α-As2Te3 in No. 12, biaxially strained by -0.8% in the (100) plane; HSE06+D3; theoretical band gap 0.77 eV [observed: unstrained As2Te3 (monoclinic, C2/m): band gap 1.0 eV (0 K)]
HfPt2S2Se4 in No. 156; rev-vdW-DF2 (remark: doubtful: the gap is so narrow that the bands may be crossed or inverted); theoretical band gap 0.07 eV
NiAs-type VS; AM05; density of states within about 0.4 eV of the Fermi level 0.745 states/eV per atom
SrGaSiH in No. 156, biaxially strained by +1.2% in the (10-10) plane; PBEsol; lowest optical phonon at the zone centre (negative if imaginary) 124.9 cm⁻¹
InSb in No. 63, under biaxial strain of +2% in the (100) plane, other dimensions fixed; r2SCAN; theoretical band gap 0.00 eV [observed: unstrained InSb (F-43m): band gap 0.16 eV]
CrPd6Au2 in No. 12; MACE-MPA-0 (machine-learned potential); lowest optical phonon at the zone centre (negative if imaginary) 61.28 cm⁻¹
WMoSSe3 in No. 11, pressurized to 0.5 GPa; GW (G₀W₀@PBE); theoretical band gap 1.20 eV
VTi3S4Te4 in P3m1; r2SCAN+rVV10; density 4.924 g/cm³; mean distance to the nearest neighbour 2.550 Å; lattice constant a 3.556 Å; lattice constant c 25.66 Å; mean distance from the Ti site to its 6 nearest neighbours 2.545 Å
CdTe in No. 62; HSE06+D3(BJ); theoretical band gap 1.77 eV [observed: CdTe (F-43m): band gap 1.56 eV (0 K)]
NbTe2 in P63/mmc, +1% biaxial strain in the (0001) plane; r2SCAN+D3(BJ); volume 26.8 Å³/atom [observed: unstrained NbTe2 (C2/m): volume 26.20 Å³/atom (diffraction)]
UAsTe in No. 139; HSE06; magnetic moment 0.83 μB/atom [observed: saturation moment per atom 0.43 μB (magnetization)]
RbVBr3 in No. 194; MACE-MPA-0 (machine-learned potential); volume 32.8 Å³/atom [observed: volume 29.85 Å³/atom (diffraction)]
CsZrI3 in No. 194; LDA (remark: doubtful: it includes the strain energy of another functional's geometry); formation energy -1.59 eV/atom
tetragonal Nb5Ge3, biaxially strained by +1% in the (100) plane; HSE06; theoretical band gap 0.00 eV [observed: unstrained Nb5Ge3 (I4/mcm): band gap 0 eV (a metal, no gap)]
Ti3NiS6 in No. 148, -3% [1-100] uniaxial strain; PET-OMAD-S (machine-learned potential); energy relative to the unstrained cell 5.923 meV/atom; uniaxial stress, positive in tension -3.981 GPa
Bi-IV in No. 64, uniaxially strained by -3% along [010], zero transverse strain; PBEsol+D3(BJ); density of states within about 0.2 eV of the Fermi level 0.549 states/eV per atom
Au3Cu in No. 221; WC; formation energy -0.02 eV/atom [observed: Au3Cu (phase not stated): formation enthalpy -16.1 kJ/mol, or -0.0417 eV/atom (298 K)]
TiCo4Ge3 in No. 139; r2SCAN; bulk modulus 184 GPa
AgSb2Br12 in No. 2, biaxially strained by +1.2% in the (001) plane; r2SCAN+D3(BJ); volume 31.0 Å³/atom
PbTaNO2 in Imma, on the lattice of BaTaNO2; HSE06 (remark: doubtful); electron effective mass 0.42 m_e
CSe2 in No. 136; HSE06+D3; theoretical band gap 3.19 eV
Ga4N2PAs in No. 8; PBEsol; density of states within about 0.2 eV of the Fermi level 0.114 states/eV per atom
Sr5LaN4 in C2/m, -0.5% biaxial strain in the (100) plane; vdW-DF-cx (remark: doubtful: the average over energy may be far from the value at the Fermi level itself, and can even change the other way); density of states within about 0.2 eV of the Fermi level 0.300 states/eV per atom
alpha-KrF2 in No. 139, pressurized to 4 GPa; r2SCAN+rVV10 (remark: doubtful); hole mass (harmonic mean over directions) 1.911 m_e